Compound & Symmetry & System & Functional & Remark & Result & lab value \\
\hline
Au1 In1 Te2 & P-6m2 & at 2 GPa & DFT (PBEsol) & - & density of states within about 0.4 eV of the Fermi energy 0.453 states/eV per atom & - \\
Co2 Cu7 Fe3 & P-4m2 & at 8 GPa & DFT (PBEsol) & - & density of states within about 0.4 eV of the Fermi energy 0.868 states/eV per atom; spin polarisation in the vicinity of the Fermi level -61.34 %; maximum atom-resolved spin moment 2.536 μ_B & - \\
Fe3 Y1 & R-3m & - & DFT (PBEsol) & - & density of states within about 0.4 eV of the Fermi energy 1.038 states/eV per atom; spin polarisation in the vicinity of the Fermi level -11.30 %; maximum atom-resolved spin moment 1.950 μ_B & ordered moment 1.77 μB (polycrystal, for Fe, 2 K, mean over Fe sites) \\
Al8 Cu4 Lu1 & I4/mmm & +1% biaxial strain in the (001) plane, other dimensions held & DFT (LDA) & - & density of states within about 0.4 eV of the Fermi energy 0.275 states/eV per atom & - \\
C1 Hf3 N5 Zr3 & Cm & - & TPSS & - & density of states within about 0.4 eV of the Fermi energy 0.257 states/eV per atom & - \\
Li1 Zn2 & P6$_{3}$/mmc & on the lattice of MgZn2 & DFT (PBEsol) & doubtful & density of states within about 0.4 eV of the Fermi energy 0.293 states/eV per atom & - \\
Mo2 Re1 S8 Ti1 & P3m1 & - & rev-vdW-DF2 & doubtful & density of states within about 0.4 eV of the Fermi energy 0.303 states/eV per atom; spin polarisation in the vicinity of the Fermi level 14.97 % & - \\
VFeNiSi & I-4m2 & - & DFT (PBE) & - & density of states within about 0.4 eV of the Fermi energy 0.996 states/eV per atom; maximum atom-resolved spin moment 1.173 μ_B & - \\
Mo3 Se8 Ta1 & Imm2 & +1% biaxial strain in the (010) plane & r2SCAN+rVV10 & doubtful & density of states within about 0.4 eV of the Fermi energy 0.249 states/eV per atom & - \\
Co1 Pd3 Pt4 Si8 & Pm & - & SCAN & - & density of states within about 0.4 eV of the Fermi energy 0.240 states/eV per atom & - \\
Nb3 O8 Ti1 & Immm & - & RPBE & - & density of states within about 0.4 eV of the Fermi energy 0.424 states/eV per atom & - \\
C4 Ge4 Si7 Sn1 & P3m1 & - & DFT (LDA) & - & density of states within about 0.4 eV of the Fermi energy 0.262 states/eV per atom & - \\
Co2 Si3 Ta1 Zr2 & Cmc2$_{1}$ & +1.6% biaxial strain in the (001) plane & DFT (r2SCAN) & - & density of states within about 0.4 eV of the Fermi energy 0.601 states/eV per atom & - \\
Si8C3Ge5 & Cm & +2.4% biaxial strain in the (001) plane & DFT (PBEsol) & - & density of states within about 0.4 eV of the Fermi energy 0.143 states/eV per atom; average in-plane stress (σ$_{xx}$ + σ$_{yy}$)/2 (tensile > 0) 3.334 GPa & - \\
Cu6 S5 Se1 & Cm & -1.6% biaxial strain in the (010) plane & DFT (PBEsol) & - & density of states within about 0.4 eV of the Fermi energy 0.361 states/eV per atom; E$_{strain}$ 4.426 meV atom⁻¹ & - \\
CoNi2Al3 & C2/m & - & DFT (PBEsol) & - & density of states within about 0.4 eV of the Fermi energy 0.589 states/eV per atom; energy relative to the P21/m ordering 9.162 meV atom⁻¹ & - \\